Calculated properties

crystal, space group, case, theory, remark, result, measured
tetragonal yttrium dicarbide, No. 139, strained +2.25% in shear between [001] and [100], DFT-PBEsol, without LO-TO splitting, highest phonon wavenumber at q = 0 (without LO–TO splitting) 1645 1/cm, -
ordered Al₀.₅Sc₀.₂₅In₀.₂₅N, No. 166, -, PET-MAD-S 1.6 (machine-learned potential), -, mean atomic volume 10.1 Å³ per atom, -
rock-salt CdS, Fm-3m, -, PET-OMat-S (machine-learned potential), -, E_f -0.51 eV per atom, "CdS (P63mc): formation enthalpy -161.9 kJ/mol (single crystal, 298 K)"
hcp Mg, P63/mmc, at 6 GPa, DFT-PBE, -, mean atomic volume 20.1 Å³ per atom, Mg (P63/mmc) at ambient pressure: volume 23.79 Å³/atom (diffraction)
rhombohedral nickel subsulfide, -, -, DFT-PBE, -, density of electronic states g(E) within roughly 0.2 eV on either side of the Fermi level 0.388 states/eV per atom, -
hcp cadmium, No. 194, at 2 GPa, PET-OMat-S (machine-learned potential), -, mean atomic volume 21.6 Å³ per atom, Cd (P63/mmc) at ambient pressure: volume 21.59 Å³/atom (diffraction)
zinc blende ZnS, -, -, revPBE+D3(BJ), -, electron effective mass 0.18 mₑ, "electron mass 0.34 m_e (zincblende, average mass at zone centre)"
Ba1 Si4, No. 139, -, DFT (LDA), doubtful, density of electronic states g(E) within roughly 0.2 eV on either side of the Fermi level 0.381 states/eV per atom, -
C1 Nb1 Ta1, No. 156, "(1,1) superlattice", DFT-r2SCAN, -, isotropic aggregate VS 3.424 km/s; Debye temperature from elastic constants 471.4 K, -
Nb₂CGa MAX phase, -, -, DFT-PBEsol, -, basal-plane resistivity due to electron-phonon scattering at 300 K 16.87 μΩ cm; c-axis electron-phonon resistivity at 300 K 42.04 μΩ cm; electron-phonon coupling parameter 0.381; conduction-electron mean free path at 300 K 6.761 nm, -
lithium cyanamide (Li₂CN₂), No. 139, +1% uniaxial strain parallel to [001], DFT-PBE, -, electron effective mass 0.75 mₑ, -
Al1 B1 N1 P1, No. 156, -0.5% uniaxial strain parallel to [11̄00], PET-MAD-S 1.6+D3(BJ) (machine-learned potential), -, E_strain 0.320 meV/atom; axial stress under uniaxial loading (tensile positive) -1.770 GPa, -